First-principles data

SnGeSi (space group P3m1), biaxially strained by +1% in the (0001) plane
functional: SevenNet-l3i5 (machine-learned potential)
atomic volume: 26.3 Å^3/atom

pyrite-type platinum pernitride, biaxially strained by +1.6% in the (001) plane
functional: r²SCAN
atomic volume: 9.6 Å^3/atom

Mg2SrS3 (space group P-3m1)
functional: MS0
atomic volume: 20.7 Å^3/atom

MgNi2Ga (space group P63/mmc)
functional: LDA
atomic volume: 13.2 Å^3/atom

Ag2PdPt5 (space group Amm2)
functional: AM05
atomic volume: 15.2 Å^3/atom

BaMg6Al2 (space group P4/mmm)
functional: SCAN
atomic volume: 25.1 Å^3/atom

BaMgO2 (space group P4/nmm), external pressure of 12 GPa
functional: PBEsol
atomic volume: 13.5 Å^3/atom

Mg3Y (space group Pm-3m)
functional: WC
atomic volume: 24.8 Å^3/atom

Sr3As2P (space group P-62m)
functional: PET-OMAD-S (machine-learned potential)
atomic volume: 29.0 Å^3/atom

Ti3RhCo2 (space group P4/mmm)
functional: HSE06
remark: doubtful
atomic volume: 14.0 Å^3/atom

magnesium metavanadate (space group C2/m)
functional: PBEsol
atomic volume: 13.2 Å^3/atom
measured: volume = 11.28 Å³/atom (diffraction)

YGaF6 (space group Fm-3m)
functional: MS-B86bl
atomic volume: 17.2 Å^3/atom